r2SCAN+D3(BJ) run on Au3La2Pd2 (space group C2/m, no. 12), Pd(Au)× defect (12-fold site), supercell size: 28 atoms finished: density of states within about 0.4 eV of the Fermi level = 0.439 states/eV per atom
rMS-RPBEl run on Hf2NbS10Zr2 (space group P3m1, no. 156) finished: density of states within about 0.4 eV of the Fermi level = 0.206 states/eV per atom
r2SCAN run on Cl2Fe2O4Sr3 (space group I4/mmm, no. 139) finished: density of states within about 0.4 eV of the Fermi level = 0.239 states/eV per atom, spin polarisation near the Fermi level = -70.44 %, largest spin moment on one atom = 3.488 μB; vs measured: ordered moment 2.82 μB (for Fe)
PBEsol run on Sn3Sr2Zn6 (space group P31m, no. 157), Vac(Sn)× defect, supercell size: 33 atoms finished: density of states within about 0.4 eV of the Fermi level = 0.327 states/eV per atom
r2SCAN-L run on Zr2InSn (space group P4/mmm), Pb substituting for In, 1 in 8 finished: density of states within about 0.4 eV of the Fermi level = 0.551 states/eV per atom
GAM run on Ag6Sn2Sr (space group P4/mmm, no. 123), Cu(Ag) defect (14-fold site), sublattice concentration 1/24 finished: density of states within about 0.4 eV of the Fermi level = 0.330 states/eV per atom
r2SCAN run on Sn5Ge2Si5 (space group Pm), Al substituting for Si (site 4 of 5), 20% Al finished: density of states within about 0.4 eV of the Fermi level = 0.164 states/eV per atom
r2SCAN run on In3B2P2As3 (space group Cm), Si substituting for As (next to 1 B), 1 in 9 finished: density of states within about 0.4 eV of the Fermi level = 0.083 states/eV per atom
r2SCAN run on MgCo2B2 (space group I4/mmm), In substituting for Mg, 1 in 5 finished: density of states within about 0.4 eV of the Fermi level = 0.244 states/eV per atom
LDA run on O8Rb (space group P-1, no. 2) finished: density of states within about 0.4 eV of the Fermi level = 0.339 states/eV per atom
HSE12s run on Nb2Ta3Te4 (space group Cm, no. 8) finished: density of states within about 0.4 eV of the Fermi level = 0.449 states/eV per atom
PBEsol run on LaFe (space group P63/mmc) finished: density of states within about 0.4 eV of the Fermi level = 1.230 states/eV per atom, spin polarisation near the Fermi level = -5.56 %, largest spin moment on one atom = 1.156 μB
r2SCAN run on Co2Cu3Ni2 (space group R-3m, no. 166) finished: density of states within about 0.4 eV of the Fermi level = 0.738 states/eV per atom, spin polarisation near the Fermi level = -63.05 %, largest spin moment on one atom = 1.898 μB
PBEsol run on MgMnSc2 (space group P4/mmm, no. 123), C(i)× defect, supercell size: 32 atoms finished: density of states within about 0.4 eV of the Fermi level = 0.950 states/eV per atom, spin polarisation near the Fermi level = -30.26 %, net spin moment of the cell = 5.028 μB, largest spin moment on one atom = 1.452 μB
r2SCAN run on In3LaMgPt (space group Pmma, no. 51) finished: density of states within about 0.4 eV of the Fermi level = 0.318 states/eV per atom
HSE06 run on Ag4Pt3 (space group R3, no. 146), Au(Ag) defect (site 1 of 2), sublattice concentration 1/16 finished: density of states within about 0.4 eV of the Fermi level = 0.414 states/eV per atom
SG4 run on Bi2GeTeY4 (space group P2/m, no. 10), I(Te) defect, sublattice concentration 1/4 finished: density of states within about 0.4 eV of the Fermi level = 0.254 states/eV per atom
HSE06 run on Ge2BiInTe5 (space group P3m1), neutral Te vacancy (site 4 of 5), 36-atom cell finished: density of states within about 0.4 eV of the Fermi level = 0.231 states/eV per atom
PBEsol run on La4Ni3Pb4 (space group R3, no. 146), Sr(La) defect (7-fold site), sublattice concentration 1/12 finished: density of states within about 0.4 eV of the Fermi level = 0.758 states/eV per atom
r2SCAN run on AuCu5Sn6 (space group R-3, no. 148) finished: density of states within about 0.4 eV of the Fermi level = 0.322 states/eV per atom
r2SCAN+D3(BJ) run on InS6Ti3 (space group R-3, no. 148), Ti(i)× defect, supercell size: 40 atoms (remark: doubtful: it relaxed to a cell whose proportions differ from the given one's by over 8%) finished: density of states within about 0.4 eV of the Fermi level = 0.481 states/eV per atom
r2SCAN run on C6Cr3Mo2W (space group P3m1, no. 156) finished: density of states within about 0.4 eV of the Fermi level = 0.285 states/eV per atom
PBEsol run on La3OZn (space group Imma, no. 74), La(Zn)× defect, supercell size: 30 atoms finished: density of states within about 0.4 eV of the Fermi level = 0.823 states/eV per atom
r2SCAN run on Ge5Sn (space group P-4m2, no. 115), Al(Ge) defect (site 3 of 6), sublattice concentration 1/20 finished: density of states within about 0.4 eV of the Fermi level = 0.146 states/eV per atom
r2SCAN run on HfMn2Ta (space group P4/mmm, no. 123) finished: density of states within about 0.4 eV of the Fermi level = 0.755 states/eV per atom, spin polarisation near the Fermi level = -49.29 %, largest spin moment on one atom = 0.524 μB
HSE06 run on purple plague (Al₂Au), substitutional bismuth on the aluminum site, sublattice concentration 1/32 finished: density of states within about 0.4 eV of the Fermi level = 0.279 states/eV per atom
r2SCAN+rVV10 run on Ta4Cr3C7 (space group R3), V substituting for Ta (site 1 of 2), 1 in 8 finished: density of states within about 0.4 eV of the Fermi level = 0.317 states/eV per atom, spin polarisation near the Fermi level = 13.18 %, net spin moment of the cell = 13.72 μB, largest spin moment on one atom = 2.316 μB
PBEsol run on CoNi7Ge4 (space group Pm), neutral Ni vacancy (site 5 of 7), 24-atom cell finished: density of states within about 0.4 eV of the Fermi level = 0.504 states/eV per atom
OFR2 run on AgPd2Zr (space group P4/mmm, no. 123), Vac(Ag)× defect, supercell size: 32 atoms finished: density of states within about 0.4 eV of the Fermi level = 0.442 states/eV per atom
HSE06 run on BeCuS2 (space group P-4m2, no. 115) finished: density of states within about 0.4 eV of the Fermi level = 0.370 states/eV per atom
vdW-DF3-opt1 run on Ir3Rh3Ti2 (space group Pmmm, no. 47) finished: density of states within about 0.4 eV of the Fermi level = 0.806 states/eV per atom
PBEsol run on Ge5Si8Sn (space group R3m, no. 160), Ge(Si)× defect (site 1 of 8), supercell size: 42 atoms finished: density of states within about 0.4 eV of the Fermi level = 0.108 states/eV per atom